First-principles data

CaBe2As2 in P-3m1 | hybrid DFT (HSE06) | calculated minimum direct band gap 2.10 eV
ABW-type CsFeSiO4 | hybrid DFT (HSE06) | calculated minimum direct band gap 4.66 eV
Rb2W(O2)4 in #167 | r2SCANh | calculated minimum direct band gap 3.90 eV | calculated band-gap energy (incl. SOC) 3.89 eV | mass per unit volume 4.45 g/cm3 | formation energy with respect to competing phases 294 meV atom⁻¹
Al2TeSe2 in #109 | hybrid DFT (HSE06) | calculated minimum direct band gap 3.39 eV
NaTeF5 in Pnma | hybrid DFT (HSE06) | calculated minimum direct band gap 6.88 eV
perovskite NdGaO3 | hybrid DFT (HSE06) (remark: 4f levels left out) | calculated minimum direct band gap 5.67 eV; vs measured: smallest direct gap 6.29 eV (generalized ellipsometry)
SiAs4S7 in #164 | HSE06+D3 | calculated minimum direct band gap 0.64 eV | mass per unit volume 4.07 g/cm3 | formation energy with respect to competing phases 245 meV atom⁻¹
calcite-type AlBO3 in #167 | hybrid DFT (HSE06) | calculated minimum direct band gap 8.08 eV
FeV2O6 in #15 | r2SCAN+U | calculated minimum direct band gap 1.36 eV
ilmenite-type CaSnO3 | hybrid DFT (HSE06) | calculated minimum direct band gap 5.13 eV | calculated band-gap energy (incl. SOC) 4.85 eV | mass per unit volume 5.14 g/cm3 | formation energy with respect to competing phases -10 meV atom⁻¹; vs measured: band gap 4.4 eV (powder, optical absorption); CaSnO3 (perovskite type, Pnma): density 5.572 g/cm³ (X-ray cell volume)
SrYF5 in C2/c | hybrid DFT (HSE06) | calculated minimum direct band gap 9.53 eV
ordered Mg0.5Zn0.5Se in #31 | hybrid DFT (HSE06) | calculated minimum direct band gap 2.89 eV | calculated band-gap energy (incl. SOC) 2.76 eV | mass per unit volume 4.16 g/cm3 | formation energy with respect to competing phases 12 meV atom⁻¹